Simulation summary

Formula & Symmetry & System & Theory & Remark & Cell volume per atom [Å³ per atom] & observed \\
\hline
Cr3Si-type Nb3Sb & - & +0.8% [001] uniaxial strain & PET-OMat-S (machine-learned potential) & - & 19 & unstrained Nb3Sb (Pm-3n): volume 18.19 Å³/atom (diffraction) \\
Cs2FeCdC6N6 & Fm-3m, cubic & (001) plane strained biaxially by -2.4% & DFT (PBE) & - & 19 & - \\
Tl2LiInCl6 & P-3m1 & - & DFT (PBE) & - & 29 & - \\
In2B3N3P2 & Cm & at 5 GPa & DFT (PBE) & - & 12 & - \\
FeCoPtNi & Pmm2 & +0.8% uniaxial strain along [010] & DFT (PBEsol) & - & 12 & - \\
LiAgF2 & Pmn21, orthorhombic & - & DFT (PBE) & - & 14 & - \\
CuCrNI & R3m, rhombohedral & pressure: 2 GPa & rev-vdW-DF2 & not the ground state & 17 & - \\
Hf2ZrTiS2Se6 & Cm, monoclinic & (100) plane strained biaxially by +0.75% & rev-vdW-DF2 & - & 24 & - \\
Al3B5N8 & P3m1, trigonal & - & DFT-LDA & - & 10 & - \\
CdZnW2O8 & P2, monoclinic & - & PET-OMAD-S (machine-learned potential) & - & 12 & - \\
alpha-tungstia & P4/nmm, tetragonal & (110) plane strained biaxially by -3% & MACE-MPA-0 (machine-learned potential) & - & 14 & unstrained WO3 (P4/nmm): volume 13.83 Å³/atom (diffraction) \\
Cd4Sn2S4TeSe & Amm2, orthorhombic & - & DFT (PBE) & - & 25 & - \\